compound; space group; system; measured; method; remark; result
Pb2NiF6; P-3m1; using the Ba2NiF6 cell parameters; -; DFT-HSE06; -; "mean nearest-neighbor separation 2.102 angstrom; ⟨d⟩ from the Pb site to its 12 NNs 2.830 angstrom"
MgTi3Cu4; R-3m; -; -; DFT-PBEsol; -; "C13 76.10 GPa; C33 226.4 GPa; C44 38.92 GPa; maximum atom-resolved spin moment 0.599 μ_B; VRH Poisson's ratio 0.345; aggregate compressional wave velocity V_P 5.462 km/s"
Nb12O29; C2/m; -0.8% biaxial strain in the (100) plane; unstrained Nb12O29 (C2/m): volume 13.96 Å³/atom (diffraction); DFT-r2SCAN; -; volume 14 Å³/atom
Ni2VTaO6; R3; -; -; OFR2; -; maximum atom-resolved spin moment 1.685 μ_B
scheelite LuNbO4; -; -; -; DFT-PBEsol; -; harmonic average of the effective mass of holes over crystal directions 1.918 m0
HfTa3C4; C2/m; -; -; DFT-r2SCAN; -; mean density of states in a window of roughly ±0.2 eV centred on E_F 0.277 states/eV per atom
La2Ni4CuSi3; P-4m2; -; -; SevenNet-0 (machine-learned potential); -; lowest zone-centre optic mode frequency (negative when imaginary) 44.64 cm-1
NbWMoCo5; Amm2; -; -; DFT-PBEsol; -; formation enthalpy 0.0 eV per atom
PuSe2; P4/nmm; -; -; DFT-PBEsol; -; "mean density of states in a window of roughly ±0.2 eV centred on E_F 2.112 states/eV per atom; spin polarization near E_F 93.04 %; maximum atom-resolved spin moment 4.783 μ_B"
CsNaCd2P2; P4mm; -; -; DFT-HSE06; -; computed smallest direct gap 0.915 eV
LaIn2BiSe4; P2/m; biaxial ε_∥ = -2.4%, (010) plane; -; DFT-r2SCAN; -; "lattice parameter a 7.306 angstrom; lattice parameter b 4.403 angstrom; unit-cell parameter c 7.770 angstrom; mass density 6.255 g/cc; mean nearest-neighbor separation 3.016 angstrom; shortest bond length from In to its first coordination sphere 3.149 angstrom"
Mn3FeB3C; Pm; biaxial ε_∥ = +0.8%, (001) plane; -; DFT-HSE06; doubtful: it relaxed to a cell whose proportions differ from the given one's by over 8%; computed bandgap 0.0 eV